DFT results

| crystal | symmetry | system | expt. | method | remark | result |
|---|---|---|---|---|---|---|
| orthorhombic ordered AlAs0.25P0.25Sb0.5 | Fmm2 | - | - | GGA-PBE | - | reciprocal of the direction-averaged inverse hole effective mass 0.353 m0; relative energy vs. the Pm ordering with 46% heteroatomic pairs -1.022 meV/atom |
| rhombohedral ordered Hf0.5Zr0.5Se2 | R-3m | under an applied pressure of 6 GPa | - | r²SCAN | - | average DOS within approximately ±0.2 eV of the Fermi level 0.260 states/eV per atom |
| rhombohedral Zr3Ge3N8 | R3 | - | - | GGA-PBE | - | a 10.07 Å; c 6.580 Å; mass per unit volume 5.198 g/cc; mean distance to the closest neighbouring atom 1.913 Å |
| tetragonal AlGa2P3 | I-4m2 | (001) plane strained biaxially by -1.6% | - | GGA-PBE | - | wavenumber of the lowest-lying optical phonon at the Brillouin zone centre (negative if imaginary) 95.65 cm⁻¹ |
| Al2BAs3 | P3m1 | on the lattice of Ga2BAs3 | - | GGA-PBE | - | c33 182.8 GPa; c44 41.67 GPa; Poisson's ratio (Hill) 0.246; longitudinal acoustic velocity (polycrystalline average) 5.937 km s⁻¹; speed of sound (shear waves, polycrystal) 3.444 km s⁻¹; θ_D from elastic constants 416.4 K |
| tetragonal RbBr2I | P4/mmm | - | - | GGA-PBEsol | - | heat of formation -0.94 eV per atom |
| monoclinic InSc5N6 | P2/m | under uniaxial strain of +1% in the [010] direction | - | MACE-MPA-0 (machine-learned potential) | without LO-TO splitting | ω_max(Γ) 621 cm⁻¹ |
| tetragonal Co6FeMn | P4/mmm | (110) plane strained biaxially by +0.8% | - | GGA-PBE | doubtful | computed energy band gap 0.00 eV |
| cubic SnMnAu | F-43m | - | - | GGA-PBE | - | computed energy band gap 0.00 eV |
| CdZnO2 | P3m1 | - | - | GGA-PBEsol | - | wavenumber of the lowest-lying optical phonon at the Brillouin zone centre (negative if imaginary) 62.23 cm⁻¹ |
| monoclinic CuTi | C2/m | - | CuTi (P4/mmm): volume = 14.08 Å³/atom (diffraction) | SevenNet-0 (machine-learned potential) | - | mean atomic volume 14.7 A^3/atom |
| tetragonal ordered Ru3Ge0.5Si0.5 | P4/mmm | - | - | GGA-PBE | - | mean atomic volume 13.8 A^3/atom |